Simulation summary

| compound | symmetry | case | functional | remark | result | observed |
|---|---|---|---|---|---|---|
| Mg$_5$CdZn$_2$O$_8$ | P4/mmm | under an applied pressure of 10 GPa | hybrid DFT (HSE06) | - | volume per atom 9.5 Å³ per atom | - |
| Nb$_2$TiSnS$_8$ | P-1 | - | vdW-DF | - | volume per atom 23.2 Å³ per atom | - |
| tetragonal zircon BiVO$_4$ | I4$_1$/amd | - | DFT (PBEsol) | - | mean electronic dielectric constant ε$_∞$ 5.794; n$_∞$ (orientational average) 2.407; signed birefringence (n$_ε$ − n$_ω$) 0.364 | BiVO4 (phase not stated): refractive index = 2.45 (single crystal, at 670 nm, mean refractive index) |
| ZnIn$_2$Cl$_4$ | C2/m | - | r2SCAN+rVV10 | - | electron effective mass m* 0.65 m0 | - |
| KMg$_4$Bi$_3$ | R-3m | - | PET-MAD-S 1.6 (machine-learned potential) | - | minimum optical phonon frequency ω$_{min}$ at the Γ point (imaginary modes negative) 40.48 1/cm | - |
| Ti6InSn | Pm-3 | - | DFT (PBEsol) | - | ν$_{VRH}$ 0.327; longitudinal sound speed in the polycrystalline material 5.438 km/s; transverse wave speed c$_T$ in a polycrystalline solid 2.760 km/s; elastic-constant Debye temperature T$_D$ 355.7 K | - |
| Zn$_2$PtAg | P4/mmm | - | optB88-vdW | - | ΔH$_f$ -0.29 eV atom⁻¹ | - |
| Cs2GeS3 | C2/m | - | DFT (r2SCAN) | - | ΔH$_f$ -1.17 eV atom⁻¹ | - |
| MgZn$_4$S$_3$Se$_2$ | R3m | [1-100] axis strained uniaxially by +1.2% | PBEsol+D3(BJ) | - | volume per atom 21.2 Å³ per atom | - |
| RuCo3Al4 | P4/mmm | - | PET-OMat-S (machine-learned potential) | - | ΔH$_f$ -0.61 eV atom⁻¹ | - |
| GdCuMnGe$_2$ | I-4m2 | - | hybrid DFT (HSE06) | - | electronic density of states near the Fermi level (within about 0.2 eV) 0.298 states/eV per atom; electron spin polarization in an energy window around E$_F$ -47.30 %; modulus of rigidity (Hill average) 56.09 GPa; Young's modulus (Voigt–Reuss–Hill average) 139.2 GPa; C$_{11}$ 166.1 GPa; C$_{12}$ 39.56 GPa | - |
| CdZn$_3$Se$_3$Te | P3m1 | - | DFT (r2SCAN) | - | ΔH$_f$ -0.72 eV atom⁻¹ | - |
| Ca2IrH5 | I4mm | - | hybrid DFT (HSE06) | without LO-TO splitting | top zone-centre optical mode 2045 1/cm | - |
| Fe$_2$Pt | Cmmm | lattice parameters set to Fe$_2$Co values | hybrid DFT (HSE06) | - | electronic density of states near the Fermi level (within about 0.2 eV) 0.307 states/eV per atom; electron spin polarization in an energy window around E$_F$ -30.72 %; largest on-site spin moment 3.251 μB | - |
| PdPt3Ge4 | Pm | - | PET-MAD-S 1.6 (machine-learned potential) | - | B$_0$ 134 GPa | - |
| CaAu$_2$GaAl | I-4m2 | - | PET-OMAD-S (machine-learned potential) | - | modulus of rigidity (Hill average) 18.17 GPa; Young's modulus (Voigt–Reuss–Hill average) 50.57 GPa; C$_{11}$ 85.28 GPa; C$_{12}$ 62.96 GPa; C$_{13}$ 80.31 GPa; C$_{33}$ 122.3 GPa | - |
| LiNbRhIn | F-43m | - | PET-OMat-S (machine-learned potential) | - | B$_0$ 133 GPa | - |
| MgAg2SiS4 | P-42m | - | DFT-LDA | - | volume per atom 20.7 Å³ per atom | - |
| Ti$_2$InN | C2/m | - | DFT (r2SCAN) | - | calculated bandgap energy 0.00 eV | Ti2InN (Cr2AlC type, P63/mmc): band gap = 0 eV (a metal, no gap) |
| Ag$_2$InGaSe$_2$Te$_2$ | C2 | under biaxial strain of +3% in the (001) plane, other dimensions fixed | hybrid DFT (HSE06) | without LO-TO splitting | top zone-centre optical mode 209 1/cm | - |
| VGaF$_6$ | R-3 | (0001) plane strained biaxially by +0.75% | HSE12s | - | calculated bandgap energy 4.97 eV | - |
| Zn$_6$S$_2$TeSe$_3$ | P1 | [001] axis strained uniaxially by -1.5% | optB86b-vdW | - | calculated bandgap energy 1.29 eV | - |
| Nb$_2$Cu | P4/nmm | - | DFT-LDA | - | volume per atom 15.3 Å³ per atom | - |
| Rb$_2$SrIn | P4/mmm | - | rev-vdW-DF2 | without LO-TO splitting | top zone-centre optical mode 79 1/cm | - |
| ZnCN$_2$ | R-3m | - | DFT (r2SCAN) | doubtful | directionally averaged hole effective mass (harmonic mean) 0.877 m0 | - |
| Al2GaInN4 | Amm2 | - | DFT (PBEsol) | - | ΔH$_f$ -0.85 eV atom⁻¹ | - |
| TaRu4Al3 | P4/mmm | - | DFT-LDA | - | electronic density of states near the Fermi level (within about 0.2 eV) 0.562 states/eV per atom | - |
| Sr2N2Cl | C2/c | -3% biaxial strain in the (001) plane, other dimensions held | HISS | - | electronic density of states near the Fermi level (within about 0.2 eV) 0.106 states/eV per atom; ΔE vs. the undeformed cell 13.31 meV per atom; average in-plane stress (tensile positive) -4.066 GPa | - |
| Sn4SSe3 | R-3m | -2.4% uniaxial strain along [1-100] | LC-ωPBE+SOC | doubtful: the cells may be in different spin or electronic states, so their differences needn't come from the stated change | calculated bandgap energy 0.29 eV | unstrained Sn4SSe3 (alloy, Pnma): band gap = 0.94 eV (300 K) |
| HgPbS$_2$ | P-4m2 | - | hybrid DFT (HSE06) | - | minimum optical phonon frequency ω$_{min}$ at the Γ point (imaginary modes negative) 25.43 1/cm | - |
| Ca6PtAg | Amm2 | +0.75% uniaxial strain along [010] | PET-OMAD-S (machine-learned potential) | without LO-TO splitting | top zone-centre optical mode 195 1/cm | - |
| MgCd3B8 | P6/mmm | - | DFT (PBEsol) | - | volume per atom 10.5 Å³ per atom | - |